Calculated properties

- K3Ag3SbAs in R3m: GW (G0W0@HSE06) calculated E_gap 2.1 eV
- Pt in Im-3m: HSE06 V/N 15 Å³/atom [observed: Pt (Fm-3m): volume = 15.09 Å³/atom (diffraction)]
- MgZnO2 in P3m1, +1.5% uniaxial strain along [11-20]: r²SCAN a-axis length 3.259 angstrom, c-axis lattice parameter 5.105 angstrom, ρ 4.257 g/cm3, mean nearest-neighbor separation 1.974 angstrom, distance from magnesium to the closest atom in its first coordination shell 1.964 angstrom, maximum first-shell bond length around magnesium 1.983 angstrom
- Ag2CdGeSSe3 in Amm2: r²SCAN electron effective mass 0.08 m0
- LiSbO2 in P4/nmm: MACE-MPA-0+D3(BJ) (machine-learned potential) minimum optical phonon frequency ω_min at the Γ point (imaginary modes negative) -270.3 1/cm
- SnC2O4 in C2/c: rev-vdW-DF2 (remark: doubtful) hole conductivity effective mass (directional harmonic mean) 1.414 m0
- MnFe in P6mm: HSE06 calculated E_gap 0.0 eV
- InLaPd2 in R-3m: PBEsol+DMFT maximum long-time d-shell magnetic moment in the paramagnetic phase 0.014 Bohr magnetons, largest equal-time local magnetic moment of any d shell 0.700 Bohr magnetons, quasiparticle mass enhancement 1/Z 1.009